{"compound": "Al1 Ca1 N3 Si1", "space_group": "Cc, No. 9", "method": "OFR2", "cell volume per atom [Å^3/atom]": 11.7}
{"compound": "hcp Gd", "method": "revPBE+D3", "cell volume per atom [Å^3/atom]": 30.2, "measured": "volume 33.05 Å³/atom (106 K, diffraction)"}
{"compound": "B2 ScRh", "method": "r2SCAN0", "cell volume per atom [Å^3/atom]": 16.3, "measured": "volume 16.45 Å³/atom (diffraction)"}
{"compound": "antifluorite K2S", "method": "PET-OMat (a learned potential that was trained on PBE), at its own relaxed structure and not DFT's", "cell volume per atom [Å^3/atom]": 34.7, "measured": "volume 33.65 Å³/atom (diffraction)"}
{"compound": "Mg10Si3O14(OH)4", "space_group": "Pnn2", "method": "revPBE", "cell volume per atom [Å^3/atom]": 9.4, "measured": "volume 8.94 Å³/atom (diffraction)"}
{"compound": "L21 Ni2ZrAl", "method": "BEEF-vdW", "cell volume per atom [Å^3/atom]": 14.5}
{"compound": "EuOs4Sb12", "space_group": "Im-3", "method": "r²SCAN", "cell volume per atom [Å^3/atom]": 24.2}
{"compound": "La2MgTiO6", "space_group": "P21/c", "method": "r²SCAN", "cell volume per atom [Å^3/atom]": 12.3, "measured": "volume 12.10 Å³/atom (diffraction)"}